{"compound": "BaSrPb2O6", "space_group": "Pmc21", "method": "r2SCAN meta-GGA", "lattice thermal conductivity in its best direction at 300 K by the Boltzmann equation in r2SCAN [W/(m K)]": 2.27}
{"compound": "Ca2ZnP2", "space_group": "Cmc2_1, no. 36", "method": "r2SCAN+rVV10", "lattice thermal conductivity in its best direction at 300 K by the Boltzmann equation in r2SCAN [W/(m K)]": 4.50}
{"compound": "MgTe", "space_group": "F-43m", "method": "r2SCAN meta-GGA", "lattice thermal conductivity in its best direction at 300 K by the Boltzmann equation in r2SCAN [W/(m K)]": 18.18}
{"compound": "chalcopyrite copper thiogallate", "system": "temperature: 300", "method": "r2SCAN meta-GGA", "lattice thermal conductivity in its best direction at 300 K by the Boltzmann equation in r2SCAN [W/(m K)]": 12.00, "mean lattice thermal conductivity with one isotope of each element at 300 K by the Boltzmann equation in r2SCAN [W/(m K)]": 11.09, "share of the heat-carrying phonons' scattering that is by four-phonon collisions at 300 K by the Boltzmann equation in r2SCAN [%]": 13.8, "free path beyond which half of the heat is carried at 300 K by the Boltzmann equation in r2SCAN [nm]": 212.3, "lattice thermal conductivity along a at 300 K by the Boltzmann equation in r2SCAN [W/(m K)]": 10.52, "lattice thermal conductivity along b at 300 K by the Boltzmann equation in r2SCAN [W/(m K)]": 10.52, "experiment": "thermal conductivity = 9.3 W/(m K) (295 K)"}
{"compound": "calcium pyroniobate", "space_group": "P-1, no. 2", "method": "r2SCAN meta-GGA", "lattice thermal conductivity in its best direction at 300 K by the Boltzmann equation in r2SCAN [W/(m K)]": 3.00}
{"compound": "AgMg2InTe4", "space_group": "I-42m, no. 121", "method": "r2SCAN+rVV10", "lattice thermal conductivity in its best direction at 300 K by the Boltzmann equation in r2SCAN [W/(m K)]": 2.53}
{"compound": "La3InTe6", "space_group": "Cmc2_1, no. 36", "method": "r2SCAN+rVV10", "lattice thermal conductivity in its best direction at 300 K by the Boltzmann equation in r2SCAN [W/(m K)]": 1.62}
{"compound": "warwickite-type MgGaO(BO3)", "method": "r2SCAN meta-GGA", "lattice thermal conductivity in its best direction at 300 K by the Boltzmann equation in r2SCAN [W/(m K)]": 10.36}
{"compound": "IrSb2", "space_group": "P21/c", "method": "r2SCAN+rVV10", "lattice thermal conductivity in its best direction at 300 K by the Boltzmann equation in r2SCAN [W/(m K)]": 21.59}
{"compound": "BeAu2SiTe4", "space_group": "I-4, no. 82", "method": "r2SCAN+rVV10", "lattice thermal conductivity in its best direction at 300 K by the Boltzmann equation in r2SCAN [W/(m K)]": 0.43}
{"compound": "Li3NbS4", "space_group": "P-43m, no. 215", "method": "r2SCAN meta-GGA", "lattice thermal conductivity in its best direction at 300 K by the Boltzmann equation in r2SCAN [W/(m K)]": 2.34}
{"compound": "scandium orthoaluminate", "space_group": "R-3, no. 148", "system": "temperature: 300", "method": "r2SCAN meta-GGA", "lattice thermal conductivity in its best direction at 300 K by the Boltzmann equation in r2SCAN [W/(m K)]": 15.26, "mean lattice thermal conductivity with one isotope of each element at 300 K by the Boltzmann equation in r2SCAN [W/(m K)]": 15.06, "share of the heat-carrying phonons' scattering that is by four-phonon collisions at 300 K by the Boltzmann equation in r2SCAN [%]": 3.0, "free path beyond which half of the heat is carried at 300 K by the Boltzmann equation in r2SCAN [nm]": 45.1, "lattice thermal conductivity along a at 300 K by the Boltzmann equation in r2SCAN [W/(m K)]": 14.95, "lattice thermal conductivity along b at 300 K by the Boltzmann equation in r2SCAN [W/(m K)]": 14.95}
{"compound": "double perovskite strontium yttrium tantalate", "method": "r2SCAN meta-GGA", "lattice thermal conductivity in its best direction at 300 K by the Boltzmann equation in r2SCAN [W/(m K)]": 3.34}
{"compound": "WOI2Br", "space_group": "P42/mnm", "system": "temperature: 300", "method": "r2SCAN+rVV10", "lattice thermal conductivity in its best direction at 300 K by the Boltzmann equation in r2SCAN [W/(m K)]": 19.62, "mean lattice thermal conductivity with one isotope of each element at 300 K by the Boltzmann equation in r2SCAN [W/(m K)]": 6.99, "share of the heat-carrying phonons' scattering that is by four-phonon collisions at 300 K by the Boltzmann equation in r2SCAN [%]": 6.0, "free path beyond which half of the heat is carried at 300 K by the Boltzmann equation in r2SCAN [nm]": 35.1, "lattice thermal conductivity along a at 300 K by the Boltzmann equation in r2SCAN [W/(m K)]": 0.49, "lattice thermal conductivity along b at 300 K by the Boltzmann equation in r2SCAN [W/(m K)]": 0.49}
{"compound": "Mg3ZnS4", "space_group": "Pmn2_1, no. 31", "system": "temperature: 300", "method": "r2SCAN+rVV10", "lattice thermal conductivity in its best direction at 300 K by the Boltzmann equation in r2SCAN [W/(m K)]": 14.32, "mean lattice thermal conductivity with one isotope of each element at 300 K by the Boltzmann equation in r2SCAN [W/(m K)]": 14.15, "share of the heat-carrying phonons' scattering that is by four-phonon collisions at 300 K by the Boltzmann equation in r2SCAN [%]": 9.6, "free path beyond which half of the heat is carried at 300 K by the Boltzmann equation in r2SCAN [nm]": 91.0, "lattice thermal conductivity along a at 300 K by the Boltzmann equation in r2SCAN [W/(m K)]": 14.32, "lattice thermal conductivity along b at 300 K by the Boltzmann equation in r2SCAN [W/(m K)]": 11.93}
{"compound": "Ag2BeSnSe4", "space_group": "I-4, no. 82", "system": "temperature: 300, grain: 20", "method": "r2SCAN+rVV10", "lattice thermal conductivity in its best direction at 300 K by the Boltzmann equation in r2SCAN [W/(m K)]": 0.72, "mean lattice thermal conductivity with one isotope of each element at 300 K by the Boltzmann equation in r2SCAN [W/(m K)]": 0.68, "share of the heat-carrying phonons' scattering that is by four-phonon collisions at 300 K by the Boltzmann equation in r2SCAN [%]": 39.0, "free path beyond which half of the heat is carried at 300 K by the Boltzmann equation in r2SCAN [nm]": 6.1, "lattice thermal conductivity along a at 300 K by the Boltzmann equation in r2SCAN [W/(m K)]": 0.72, "lattice thermal conductivity along b at 300 K by the Boltzmann equation in r2SCAN [W/(m K)]": 0.72}